crystal, symmetry, system, method, remark, result, lab value
CsCl-type LaZn, Pm-3m, -, hybrid DFT (HSE06), -, volume 27 Å³ per atom, volume = 26.37 Å³/atom (diffraction)
ordered Mg0.5Zn0.25Cd0.25Te, "Pm, monoclinic", -, DFT (r2SCAN), without LO-TO splitting, highest zone-center phonon 262 cm⁻¹, -
ordered Ba0.5Sr0.5Te, "P4/mmm, tetragonal", -, WC, -, formation energy -1.7 eV per atom, -
Hf2ZrAlC4, Pmmm, -, DFT (PBEsol), -, volume 12 Å³ per atom, -
CsRbTl2Hg2S4, P2, +0.5% biaxial strain in the (001) plane, DFT (PBEsol), -, volume 34 Å³ per atom, -
Cs2Cd2SnTe4, "C2/m, monoclinic", -3% uniaxial strain parallel to [100], DFT (PBEsol), -, volume 36 Å³ per atom, -
SbSeBr, P3m1, -, r2SCAN+D3(BJ), -, calculated band gap 1.1 eV, "SbSeBr (Pnma): band gap = 1.92 eV (single crystal, photoconductivity spectrum)"
HfMoGa, Imma, -, hybrid DFT (HSE06), -, calculated band gap 0.0 eV, -
L12 MnNi3, -, "(001) plane strained biaxially by +1.6%, remaining dimensions unchanged", MEAM (force field), -, lowest optical phonon at the zone centre (negative if imaginary) 197.2 cm⁻¹, -
Cs4Sn4BrCl11, Pm, -, DFT (PBEsol), -, highest zone-centre vibration of the computed cell 267.0 cm⁻¹, -
VRh, "Pm-3m, cubic", -, LDA+SOC, -, "density of states within about 0.2 eV of the Fermi level 1.780 states/eV per atom; largest spin moment on one atom 1.113 μB; largest orbital moment on one atom, in size 0.004 μB", -
Cu2In2STeSe2, C2, -, DFT (r2SCAN), -, volume 25 Å³ per atom, -